Calculated properties

Compound	Symmetry	System	Method	Result	experiment
BiCdSe2Br	Pnma	T/K = 300	r2SCAN+rVV10	lattice thermal conductivity (a) 0.62 W/(m K); lattice thermal conductivity (b) 1.1 W/(m K); lattice thermal conductivity (c) 0.63 W/(m K)	-
Al3CrS6	R3	at 300 K	r²SCAN	lattice thermal conductivity (a) 7.8 W/(m K); lattice thermal conductivity (b) 7.8 W/(m K); lattice thermal conductivity (c) 5.3 W/(m K)	-
Mg2Ga2Te5	P-3m1	at 300 K	r2SCAN+rVV10	lattice thermal conductivity (a) 3.9 W/(m K); lattice thermal conductivity (b) 3.9 W/(m K); lattice thermal conductivity (c) 0.80 W/(m K)	-
double perovskite La2MnTiO6	-	T/K = 600	r2SCAN+U	lattice thermal conductivity (a) 2.1 W/(m K); lattice thermal conductivity (b) 1.7 W/(m K); lattice thermal conductivity (c) 2.2 W/(m K)	-
orthorhombic GeSe	-	T/K = 300	r2SCAN+rVV10	lattice thermal conductivity 4.7 W/(m K); isotopically pure lattice thermal conductivity 4.9 W/(m K); lattice thermal conductivity in 100 nm grains 3.5 W/(m K); lattice thermal diffusivity 2.8 mm²/s; isochoric heat capacity 1.68 MJ/(m³ K); heat capacity weighted anharmonic linewidth percent of frequency 0.98	thermal conductivity = 1.57 W/(m K) (polycrystal, 94% dense, 300 K, laser flash)
RbBe2P3O10	C2/c	T/K = 600	r²SCAN	lattice thermal conductivity 1.6 W/(m K); isotopically pure lattice thermal conductivity 1.6 W/(m K); lattice thermal conductivity in 100 nm grains 1.5 W/(m K); lattice thermal diffusivity 0.62 mm²/s; isochoric heat capacity 2.62 MJ/(m³ K); heat capacity weighted anharmonic linewidth percent of frequency 3.8	-
AsSBr	P2_1/c	T/K = 300	r2SCAN+rVV10	lattice thermal conductivity (a) 0.58 W/(m K); lattice thermal conductivity (b) 1.5 W/(m K); lattice thermal conductivity (c) 1.0 W/(m K)	-
MgNi2F6	P-31m	at 600 K	r2SCAN+U	lattice thermal conductivity 5.2 W/(m K); isotopically pure lattice thermal conductivity 5.2 W/(m K); lattice thermal conductivity in 100 nm grains 4.4 W/(m K); lattice thermal diffusivity 1.4 mm²/s; isochoric heat capacity 3.63 MJ/(m³ K); heat capacity weighted anharmonic linewidth percent of frequency 3.1	-
ScNbNi2Sn2	R3m	at 600 K	r²SCAN	lattice thermal conductivity 5.7 W/(m K); isotopically pure lattice thermal conductivity 5.8 W/(m K); lattice thermal conductivity in 100 nm grains 4.1 W/(m K); lattice thermal diffusivity 2.6 mm²/s; isochoric heat capacity 2.23 MJ/(m³ K); heat capacity weighted anharmonic linewidth percent of frequency 1.3	-
ordered ZnTe0.2Se0.8	I-4m2	T/K = 600	r²SCAN	lattice thermal conductivity 5.0 W/(m K); isotopically pure lattice thermal conductivity 5.1 W/(m K); lattice thermal conductivity in 100 nm grains 3.1 W/(m K); lattice thermal diffusivity 2.9 mm²/s; isochoric heat capacity 1.72 MJ/(m³ K); heat capacity weighted anharmonic linewidth percent of frequency 2.7	-
defect chalcopyrite MnGa2Se4	-	T/K = 600	r²SCAN	lattice thermal conductivity 3.0 W/(m K); isotopically pure lattice thermal conductivity 3.1 W/(m K); lattice thermal conductivity in 100 nm grains 2.0 W/(m K); lattice thermal diffusivity 1.9 mm²/s; isochoric heat capacity 1.62 MJ/(m³ K); heat capacity weighted anharmonic linewidth percent of frequency 2.1	-
Na2BaCuV2O8	C2/c	T/K = 300	r²SCAN	lattice thermal conductivity (a) 2.0 W/(m K); lattice thermal conductivity (b) 1.5 W/(m K); lattice thermal conductivity (c) 1.9 W/(m K)	-